First-principles data

NaCrNbS4 (P2/m, #10)
functional: DFT (PBE)
average of the 6 shortest interatomic distances from the Nb site: 2.481 Å

GeSi3 (P-4m2, #115)
functional: r2SCAN meta-GGA
cell volume per atom: 20.7 Å3/atom

zincblende SiGe
functional: PW91
K_0: 72 GPa

SnGe2Se3 (I4/mmm, #139)
functional: DFT (PBE)
cell volume per atom: 24.5 Å3/atom

Al4SbAs3 (Amm2, #38)
functional: DFT (PBEsol)
D_calc: 3.856 g/cm3
mean distance to the closest neighbouring atom: 2.487 Å
unit-cell edge length a: 4.103 Å
b lattice parameter: 8.214 Å
unit cell dimension c: 11.61 Å
average of the 4 shortest interatomic distances from the Sb site: 2.603 Å

LaYO3 (lanthanum yttriate) (P3m1, #156), (11-20) biaxial strain, ε = -1.2%
functional: B3LYP
computed band-gap energy: 5.92 eV

Ge3C5 (P-43m, #215), same cell size and shape as Si3C5
functional: DFT (PBEsol)
remark: without LO-TO splitting
highest Γ-point phonon frequency: 937 cm^-1

Mg6ZnO7 (R-3m), +1% biaxial strain in the (11-20) plane
functional: DFT (PBE)
hole conductivity effective mass (directional harmonic mean): 1.596 m0
E_strained − E_unstrained: 1.936 meV/atom
mean in-plane stress σ_∥ (positive = tensile): 3.426 GPa

CsRbSc2Se4 (C2/m, #12), -0.5% strain applied along the [001] axis
functional: DFT (PBE)
longest center-to-vertex distance in the Se coordination polyhedron: 2.780 Å
mean transverse normal strain: 0.122 %

β-tin germanium
functional: vdW-DF-cx
remark: without LO-TO splitting
highest Γ-point phonon frequency: 143 cm^-1
lab value: Ge (Fd-3m): highest zone-centre phonon = 301 cm⁻¹ (Raman spectroscopy)

Sn2PtSSe5, two-dimensional (2D) nanosheet, under an in-plane biaxial strain of +4.5%
functional: DFT (PBEsol)
remark: doubtful
VBM depth below vacuum: 6.06 eV

ScIn2YN4 (P3m1, #156), (11-20) biaxial strain, ε = +3%
functional: LDA (VWN)
computed minimum vertical band gap: 0.645 eV